scheelite hafnium germanate(0 0 1) (t_film = 5.2 Å) was studied in HSE06@PBE, where its calculated minimum vertical band gap equals 5.595 eV.
Within r²SCAN, magnesium metagermanate ilmenite(0001) (t_film = 18.3 Å) is found to have a calculated energy band gap of 4.54 eV. Experiment gives bulk MgGeO3 (Pbca) an optical gap of 5.68 eV (polycrystal, 295 K, diffuse reflectance).
Hg substituting for Ga (site 3 of 5) in Ga5AlP4As2 in P3m1 (1 in 15) was studied in PET-MAD-S 1.6 (machine-learned potential), where its substitution energy equals 1.13 eV.
The point defect P_S in MoSSe in R3m (1 in every 12, with -3% equibiaxial strain parallel to (0001) in the ordered crystal's frame) was studied in r2SCAN+D3(BJ)-ATM, where its substitution energy equals 2.10 eV.
Within GGA-PBEsol, the (11-20) surface of Pd2AgSn2 in P3m1 (6.7 Å film) (remark: doubtful) is found to have a N(E) within ~0.2 eV of EF of 0.389 states/eV per atom.
Within LDA, Hg3S2Te(11-20) in P3m1 (t_film = 6.4 Å) is found to have a conduction band minimum below the vacuum level of 4.73 eV.
Within GGA-PBEsol, IrRhAl2(1 1 0) in P4/mmm (t_film = 4.2 Å) is found to have a surface formation energy of 2.34 J/m².
A neutral Mo vacancy (next to 3 S and 3 Te) in W2Mo2S7Te in P3m1 (36-atom cell) was studied in LDA (remark: doubtful), where its total magnetization of the cell equals 0.237 μB and its highest spin moment of any atom equals 0.064 μB.
orthorhombic magnesium silicon nitride(1 0 0) in Pna2_1 (t_film = 13.2 Å) was studied in AM05 (remark: doubtful: it includes the strain energy of another functional's geometry), where its surface formation energy equals 2.07 J/m².
Within HSE06@PBE, Na4SeSO8 in F222 is found to have a calculated largest energy gap near the Fermi level of 5.944 eV and a calculated electronic gap between occupied and empty levels of 5.944 eV.
Within PBE+D3(BJ), HfNbS4 in P2/m is found to have an a of 5.732 angstrom, a cell parameter along the b axis of 3.445 angstrom and a unit-cell parameter c of 6.004 angstrom.
Within GGA-PBE, a (100) slab of manganese aluminum germanide (MnAlGe) (thickness ≈ 10 Å, Cr substituted for the outermost Mn) is found to have a magnetic moment of 0.74 μB/atom.
The (10-10) surface of cobalt monoaluminide (CoAl) in R-3m (t_film = 3.9 Å) was studied in GGA-PBE, where its N(E) within ~0.2 eV of EF equals 1.055 states/eV per atom, its spin polarization near the Fermi level equals -47.99 % and its highest spin moment of any atom equals 1.482 μB.
The (11-20) surface of lithium gallium diselenide (LiGaSe2) in R3m (t_film = 10.1 Å) was studied in optB88-vdW, where its valence band maximum below the vacuum level equals 5.65 eV.
Within GGA-PBE, ZrTiSi2(1 0 0) in Pmn2_1 (t_film = 7.4 Å) is found to have an electron work function of 3.46 eV.
The (100) surface of CoNiGeSi in P21 (13.7 Å film) was studied in WC, where its N(E) within ~0.2 eV of EF equals 0.552 states/eV per atom.
ScSbGa2YN5 in Imm2 was studied in GGA-PBEsol, where its mean atomic volume equals 14.4 Å3/atom.
The point defect Si_Ge in A15 V3Ge (substituted fraction x = 1/8) was studied in r2SCAN+D3(BJ)-ATM, where its substitution energy equals -0.53 eV.
The point defect V_Tl (q = 0) in thallium fluorosilicate (Tl2SiF6) in Fm-3m (cell size N_atoms = 36) was studied in GGA-PBEsol, where its average outward breathing displacement of the defect's nearest neighbours equals 0.253 angstrom and its maximum host-atom displacement equals 0.296 angstrom.
A freestanding sheet of monoclinic indium(II) selenide in C2/m (4-layer slab) was studied in PBE+D3(BJ), where its average nearest-neighbour interatomic distance equals 2.684 angstrom, its z_max − z_min of the atomic positions equals 16.65 angstrom and its mean spacing of neighbouring layers equals 4.465 angstrom.
Within optB88-vdW, a neutral Pt-on-Se antisite (next to 3 Pt) in SnPtS2Se2 in P3m1 (24-atom cell, from the pure elements) is found to have an E_f of 1.10 eV.
Within r²SCAN, the point defect Si_Al in Al4Sb3As in P-43m (substituted fraction x = 1/16) (remark: doubtful: it includes the strain energy of another functional's geometry) is found to have a substitution energy of 1.91 eV.
Within rVV10, a freestanding sheet of boron nitride (BN) in P-6m2 (2-layer slab) (remark: doubtful) is found to have a valence band maximum below the vacuum level of 5.89 eV.
The point defect V_Pt (q = 0) in face-centered cubic platinum (27 atoms per supercell, pure elements as reference) was studied in GFN1-xTB (tight binding), where its E_f equals -0.34 eV. As measured, Pt (fcc, Fm-3m) has a vacancy formation energy of 1.49 eV (monovacancy, from analysis of self-diffusion data).